Simulation summary

1. LiAg2RhBr6 in R3: r2SCAN+rVV10 shifted to the HSE06 gap refractive index n (λ → ∞) 2.28, ion-clamped dielectric constant 5.21, refractive index at 589 nm 2.57, optical anisotropy Δn in the long-wavelength limit 0.024, double refraction for 589 nm light 0.067, direct absorption edge (α = 1 μm⁻¹) 2.33 eV
2. C15H18BrNO4S in P21: r2SCAN+rVV10 shifted to the HSE06 gap refractive index n (λ → ∞) 1.69, ion-clamped dielectric constant 2.86, refractive index at 589 nm 1.72, optical anisotropy Δn in the long-wavelength limit 0.105, double refraction for 589 nm light 0.119, Abbe number (ν_d) 34
3. Li2GeAt4 in C2/m: r2SCAN+rVV10 shifted to the HSE06 gap refractive index n (λ → ∞) 2.69, ion-clamped dielectric constant 7.24, refractive index at 589 nm 3.15, optical anisotropy Δn in the long-wavelength limit 0.060, double refraction for 589 nm light 0.228, direct absorption edge (α = 1 μm⁻¹) 2.20 eV
4. LaNaSe2 in R-3m: r2SCAN+rVV10 shifted to the HSE06 gap refractive index n (λ → ∞) 2.35, ion-clamped dielectric constant 5.51, refractive index at 589 nm 2.51, optical anisotropy Δn in the long-wavelength limit 0.125, double refraction for 589 nm light 0.156, Abbe number (ν_d) 10
5. Ba3YIrO6 in R-3c: r2SCAN shifted to the HSE06 gap refractive index n (λ → ∞) 2.13, ion-clamped dielectric constant 4.56, refractive index at 589 nm 2.21, optical anisotropy Δn in the long-wavelength limit 0.114, double refraction for 589 nm light 0.137, Abbe number (ν_d) 20
6. K7LiSi8 in Pa-3: r2SCAN shifted to the HSE06 gap refractive index n (λ → ∞) 2.58, ion-clamped dielectric constant 6.67, refractive index at 589 nm 3.09, direct absorption edge (α = 1 μm⁻¹) 2.36 eV, calculated absorption edge offset above E_g 0.05 eV, direct absorption edge (α = 10 μm⁻¹) 2.45 eV
7. ordered Cd0.5Zn0.5Se2C2N2 in I-4: r2SCAN shifted to the HSE06 gap refractive index n (λ → ∞) 1.94, ion-clamped dielectric constant 3.78, refractive index at 589 nm 2.01, optical anisotropy Δn in the long-wavelength limit 0.088, double refraction for 589 nm light 0.105, Abbe number (ν_d) 19
8. AuFrS in Cmcm: r2SCAN+rVV10 shifted to the HSE06 gap refractive index n (λ → ∞) 2.15, ion-clamped dielectric constant 4.64, refractive index at 589 nm 2.26, optical anisotropy Δn in the long-wavelength limit 0.335, double refraction for 589 nm light 0.405, Abbe number (ν_d) 14
9. C3H6LiO7P in P-1: r2SCAN+rVV10 shifted to the HSE06 gap refractive index n (λ → ∞) 1.61, ion-clamped dielectric constant 2.59, refractive index at 589 nm 1.63, optical anisotropy Δn in the long-wavelength limit 0.240, double refraction for 589 nm light 0.270, Abbe number (ν_d) 37
10. InCdCsAs2 in C2/m: r2SCAN+rVV10 shifted to the HSE06 gap refractive index n (λ → ∞) 3.05, ion-clamped dielectric constant 9.29, refractive index at 589 nm 3.50, optical anisotropy Δn in the long-wavelength limit 0.280, double refraction for 589 nm light 0.597, direct absorption edge (α = 1 μm⁻¹) 1.01 eV
11. SnCs3Te3 in C2/c: r2SCAN+rVV10 shifted to the HSE06 gap refractive index n (λ → ∞) 2.33, ion-clamped dielectric constant 5.43, refractive index at 589 nm 2.99, optical anisotropy Δn in the long-wavelength limit 0.106, double refraction for 589 nm light 0.563, direct absorption edge (α = 1 μm⁻¹) 1.95 eV
12. LaBi3Fe4O12 in Pm: r2SCAN+U shifted to the HSE06 gap refractive index n (λ → ∞) 2.50, ion-clamped dielectric constant 6.24, refractive index at 589 nm 2.64, optical anisotropy Δn in the long-wavelength limit 0.034, double refraction for 589 nm light 0.039, Abbe number (ν_d) 13
13. Cu2VO4(OH) in P212121: r2SCAN shifted to the HSE06 gap refractive index n (λ → ∞) 2.09, ion-clamped dielectric constant 4.37, refractive index at 589 nm 2.17, optical anisotropy Δn in the long-wavelength limit 0.132, double refraction for 589 nm light 0.146, Abbe number (ν_d) 19
14. C4H7NO6P2S2 in P-1: r2SCAN+rVV10 shifted to the HSE06 gap refractive index n (λ → ∞) 1.79, ion-clamped dielectric constant 3.22, refractive index at 589 nm 1.84, optical anisotropy Δn in the long-wavelength limit 0.279, double refraction for 589 nm light 0.330, Abbe number (ν_d) 25
15. rocksalt lead telluride in Fm-3m: r2SCAN+rVV10 shifted to the HSE06 gap refractive index n (λ → ∞) 4.70, ion-clamped dielectric constant 22.1, refractive index at 589 nm 8.19, direct absorption edge (α = 1 μm⁻¹) 1.37 eV, calculated absorption edge offset above E_g 0.22 eV, direct absorption edge (α = 10 μm⁻¹) 1.67 eV [experiment: refractive index = 5.5 (infrared), electronic permittivity = 34 (NaCl type, 4.2 K, from magnetoplasma fit, n-type, strip-line magnetoplasma spectroscopy)]
16. Na3Ce3PaS8 in R-3m: r2SCAN+rVV10 shifted to the HSE06 gap refractive index n (λ → ∞) 2.24, ion-clamped dielectric constant 5.00, refractive index at 589 nm 2.19, optical anisotropy Δn in the long-wavelength limit 0.215, double refraction for 589 nm light 0.040, direct absorption edge (α = 1 μm⁻¹) 1.71 eV
17. Pb2RhF8 in P-1: r2SCAN shifted to the HSE06 gap refractive index n (λ → ∞) 1.83, ion-clamped dielectric constant 3.35, refractive index at 589 nm 1.78, optical anisotropy Δn in the long-wavelength limit 0.124, double refraction for 589 nm light 0.310, direct absorption edge (α = 1 μm⁻¹) 1.87 eV
18. TlLiHPO3 in C2: r2SCAN+rVV10 shifted to the HSE06 gap refractive index n (λ → ∞) 1.85, ion-clamped dielectric constant 3.44, refractive index at 589 nm 1.90, optical anisotropy Δn in the long-wavelength limit 0.034, double refraction for 589 nm light 0.042, Abbe number (ν_d) 28
19. double perovskite IrMgLa2O6: r2SCAN shifted to the HSE06 gap refractive index n (λ → ∞) 2.50, ion-clamped dielectric constant 6.23, refractive index at 589 nm 0.96, optical anisotropy Δn in the long-wavelength limit 0.191, double refraction for 589 nm light 0.660, direct absorption edge (α = 1 μm⁻¹) 1.44 eV
20. Lu2SrF8 in C2/m: r2SCAN shifted to the HSE06 gap refractive index n (λ → ∞) 1.55, ion-clamped dielectric constant 2.39, refractive index at 589 nm 1.55, optical anisotropy Δn in the long-wavelength limit 0.021, double refraction for 589 nm light 0.021, Abbe number (ν_d) 110
21. KTlZnF6 in P-31c: r2SCAN shifted to the HSE06 gap refractive index n (λ → ∞) 1.46, ion-clamped dielectric constant 2.14, refractive index at 589 nm 1.48, optical anisotropy Δn in the long-wavelength limit 0.035, double refraction for 589 nm light 0.037, Abbe number (ν_d) 56
22. C13H13NO6 in P-1: r2SCAN+rVV10 shifted to the HSE06 gap refractive index n (λ → ∞) 1.81, ion-clamped dielectric constant 3.27, refractive index at 589 nm 1.92, optical anisotropy Δn in the long-wavelength limit 0.509, double refraction for 589 nm light 0.721, direct absorption edge (α = 1 μm⁻¹) 3.03 eV
23. rock-salt TlCl in Fm-3m: r2SCAN+rVV10 shifted to the HSE06 gap refractive index n (λ → ∞) 2.09, ion-clamped dielectric constant 4.37, refractive index at 589 nm 2.19, Abbe number (ν_d) 14, direct absorption edge (α = 1 μm⁻¹) 3.04 eV, calculated absorption edge offset above E_g 0.02 eV [experiment: TlCl (Pm-3m): electronic permittivity = 4.76 (293 K); TlCl (cubic, Pm-3m): refractive index = 2.247 (at 589 nm)]
24. Ag3ReCl7 in Cm: r2SCAN+rVV10 shifted to the HSE06 gap refractive index n (λ → ∞) 2.05, ion-clamped dielectric constant 4.20, refractive index at 589 nm 2.15, optical anisotropy Δn in the long-wavelength limit 0.086, double refraction for 589 nm light 0.098, Abbe number (ν_d) 9.5